Within r2SCAN+rVV10, C₁₄H₁₆N₆O₄ in No. 4 is found to have a calculated E_g^dir of 3.97 eV.

Within HSE, LiCl·H2O in Cmcm is found to have a calculated E_g^dir of 6.95 eV and a calculated band-gap energy (incl. SOC) of 6.92 eV.

Within HSE, TcBr3Cl in Cc is found to have a calculated E_g^dir of 2.41 eV.

Bi₂MgMnO₆ in No. 14 was studied in HSE, where its calculated E_g^dir equals 2.74 eV and its calculated band-gap energy (incl. SOC) equals 2.32 eV.

Within HSE, NaAcP₂S₆ in No. 2 is found to have a calculated E_g^dir of 3.90 eV, a calculated band-gap energy (incl. SOC) of 3.90 eV and a calculated lowest direct bandgap including spin-orbit interaction of 3.90 eV.

NaLiFeCl₅ in No. 15 was studied in r2SCAN+U+rVV10, where its calculated E_g^dir equals 1.99 eV.

Within HSE, CaLa₂S₂F₄ in No. 139 is found to have a calculated E_g^dir of 2.66 eV and a calculated band-gap energy (incl. SOC) of 2.61 eV.

cristobalite-type GeO₂ in No. 92 was studied in GW (G0W0 from r2SCAN), where its calculated E_g^dir equals 6.79 eV, its renormalisation factor Z at the valence-band maximum equals 0.78, its quasiparticle weight at the conduction band minimum equals 0.85, its calculated band-gap energy (incl. SOC) equals 6.79 eV and its calculated lowest direct bandgap including spin-orbit interaction equals 6.79 eV. When GeO2 (rutile, P42/mnm) is measured, the band gap is 4.68 eV and the band gap is 4.68 eV (10 K, optical absorption).

CoPO₄ in No. 33 was studied in HSE, where its calculated E_g^dir equals 3.18 eV.

Within r²SCAN, 18H-SiC in P3m1 is found to have a calculated E_g^dir of 3.54 eV. In the lab, SiC (3C, F-43m) shows a smallest direct gap of 6.0 eV (298 K).

BaSrAuN in No. 63 was studied in HSE, where its calculated E_g^dir equals 0.08 eV, its calculated band-gap energy (incl. SOC) equals 0.15 eV and its calculated lowest direct bandgap including spin-orbit interaction equals 0.17 eV.

Within r²SCAN, Na₃Li₃ZnF₈ in No. 166 is found to have a calculated E_g^dir of 6.23 eV.